compound & space group & case & theory & remark & mean atomic volume [Å³/atom] & experimental value \\
\hline
TaNb$_2$VC$_2$ (tantalum niobium vanadium carbide) & Cm & - & MACE-MPA-0 (machine-learned potential) & - & 13 & - \\
intermetallic SrSm & R$\bar{3}$m & - & PBE & - & 47 & - \\
K2Si2O5 & I41/a & +2% biaxial strain in the (110) plane & PBEsol & - & 17 & unstrained K2Si2O5 (Cc): volume 15.15 Å³/atom (150 K, diffraction) \\
YInN2 & P4/mmm & at 3 GPa & PBEsol & - & 13 & - \\
R8 germanium & - & biaxial ε$_∥$ = +3%, (0001) plane & GFN1-xTB (tight binding) & - & 23 & unstrained Ge (Fd-3m): volume 22.63 Å³/atom (diffraction) \\
Ta3Ga2 & P4/mbm & - & PBE & - & 17 & - \\
SnSi3CGe3 & Cm & -1% uniaxial strain along [100] & PET-OMAD-S+D3(BJ) (machine-learned potential) & - & 19 & - \\
intermetallic ZrAg & P4/mmm & - & EAM (force field) & - & 20 & ZrAg (P4/nmm): volume 19.85 Å³/atom (diffraction) \\
Cs$_2$SrV$_4$O$_{12}$ (cesium strontium vanadium oxide) & P4/mmm & uniaxial [001] strain of +3% & r2SCAN & - & 19 & unstrained Cs2SrV4O12 (P4/mmm): volume 18.41 Å³/atom (diffraction) \\
HgF$_2$ (mercury difluoride) & Fm$\bar{3}$m & - & SevenNet-l3i5+D3(BJ) (machine-learned potential) & - & 15 & volume 14.17 Å³/atom (diffraction) \\
Hg1 Mn1 S1 Se1 & P3m1 & - & MACE-MPA-0 (machine-learned potential) & not the ground state & 27 & - \\
AuCuSn2 & P3m1 & -3.6% biaxial strain in the (0001) plane & PBE & - & 21 & - \\
Cd4 Mg2 Se3 Te3 & P3m1 & external pressure of 6 GPa & PBEsol & - & 28 & - \\
CoAl (cobalt monoaluminide) & R$\bar{3}$m & biaxial ε$_∥$ = +0.5%, (0001) plane & PET-OMat-S (machine-learned potential) & - & 13 & - \\
HfZrO$_4$ (hafnium zirconate) & P$\bar{4}$m2 & uniaxial [100] strain of +2% & PET-OMAD-S (machine-learned potential) & - & 11 & - \\
YbZrWO$_6$ (ytterbium zirconium tungsten oxide) & P4mm & - & PBE & - & 14 & - \\
CdGeP$_2$ (cadmium germanium diphosphide) & R3m & biaxial ε$_∥$ = +3%, (0001) plane & PBEsol & - & 24 & unstrained CdGeP2 (I-42d): volume 22.15 Å³/atom (diffraction) \\
LiMgAs (lithium magnesium arsenide) & F$\bar{4}$3m & uniaxial [001] strain of -0.75% & PBE & - & 20 & - \\
Mo1 O9 Te2 & P4/mmm & - & PET-OMat-S (machine-learned potential) & - & 14 & - \\
Br1 Ga2 Sb1 & R$\bar{3}$m & - & PBE & - & 28 & - \\
8H-ZnS & P63mc & +1% biaxial strain in the (0001) plane & Stillinger-Weber (force field) & - & 20 & unstrained ZnS (8-layer polytype, P63mc): volume 19.71 Å³/atom (diffraction) \\
Ta$_3$Ti$_2$C$_5$ (tantalum titanium carbide) & C2/m & - & r2SCAN & - & 11 & - \\
Cd5 S3 Se2 & Cm & biaxial ε$_∥$ = -1.5%, (001) plane & PET-OMAD-S (machine-learned potential) & - & 26 & - \\
intermetallic Ni$_3$Cu$_3$Sn$_2$ & Pmm2 & - & LDA & - & 13 & - \\